Calculated properties

* PbSi5 [Fmm2]: r2SCAN lattice constant a 3.978 Å, lattice constant b 9.623 Å, lattice constant c 30.25 Å, density 3.988 g/cm³, mean distance to the nearest neighbour 2.407 Å, shortest distance from Pb to its first shell of neighbours 2.607 Å
* CaZrN2O8 [P-3]: HSE06 (remark: doubtful: it includes the strain energy of another functional's geometry) formation energy -1.29 eV per atom
* PdNiLi2Cs2Se4 [Pmm2]: PET-OMat-S (machine-learned potential) (remark: without LO-TO splitting) highest zone-center phonon 384 cm⁻¹
* 2H-YCuO2 [P63/mmc], -3% biaxial strain in the (0001) plane: PET-OMat-S (machine-learned potential) energy relative to the unstrained cell 17.93 meV/atom, mean in-plane stress, positive in tension -6.429 GPa
* AlZn3La [I4mm], under uniaxial strain of +1.6% in the [110] direction, other dimensions fixed: HSE06 computed band gap 0.00 eV
* LaIr2Ga2 [P4/nmm]: PBEsol elastic constant C33 210.7 GPa, elastic constant C44 37.55 GPa, Poisson's ratio (Hill average) 0.373, longitudinal speed of sound in a polycrystal 4.130 km/s, transverse speed of sound in a polycrystal 1.860 km/s, elastic Debye temperature 235.9 K
* Y2CoNi [P4/mmm]: HSE06 formation energy -0.40 eV per atom
* BiZrSc [P4/nmm]: WC formation energy -0.55 eV per atom
* ordered Cd0.75Zn0.25Se0.625Te0.375 [P3m1], shear strain of +1.5% between the [0001] and [1-100] directions: Stillinger-Weber (force field) energy relative to the unstrained cell 0.455 meV/atom, shear stress 0.343 GPa
* Sb2PTe3 [Cm], -1% uniaxial strain along [001]: rVV10 computed band gap 0.00 eV
* C7H6N4S [P-1], at 1.5 GPa: r2SCAN+D4 volume 9.7 Å³ per atom; vs observed: C7H6N4S (P-1) at ambient pressure: volume = 11.13 Å³/atom (100 K, diffraction)
* Na2TlAsO4 [I-42m]: SevenNet-l3i5 (machine-learned potential) volume 16.5 Å³ per atom